Formula; Symmetry; Theory; Result; observed
C10H12CoN6O6; C2/c, #15; r2SCAN+rVV10; "other spins edge below the valence band top 0.20 eV; other spins edge above the conduction band bottom 0.05 eV"; -
PtZnGe; F-43m, #216; HSE06; calculated band gap 0.00 eV; -
Ba2AlSe4; P21/m; r2SCAN+rVV10; "states at the Fermi level per eV per atom of its element (Ba 5d) 0.010; states at the Fermi level per eV per atom of its element (Al 3p) 0.010; states at the Fermi level per eV per atom of its element (Se 4p) 0.11"; -
Na2SnO3; C2/c, #15; r2SCAN; "calculated least direct gap 3.48 eV; calculated band gap with spin-orbit coupling 3.43 eV"; band gap 4.2 eV (powder, diffuse reflectance at room temperature)
Sr5In2; Ibam, #72; r2SCAN; "elastic constant (C44) 17.0 GPa; elastic constant (C55) 14.6 GPa; elastic constant (C66) 16.4 GPa"; -
Mn3Ge2; R-3m, #166; r2SCAN; bulk modulus 72 GPa; -
RhS4; P2_1/c, #14; r2SCAN+rVV10; "elastic constant (C11) 41.6 GPa; elastic constant (C12) 19.0 GPa; elastic constant (C13) 12.5 GPa; elastic constant (C22) 114 GPa; elastic constant (C23) 29.3 GPa; elastic constant (C33) 127 GPa"; -
La13Gd3O24; C2, #5; r2SCAN; bulk modulus 122 GPa; -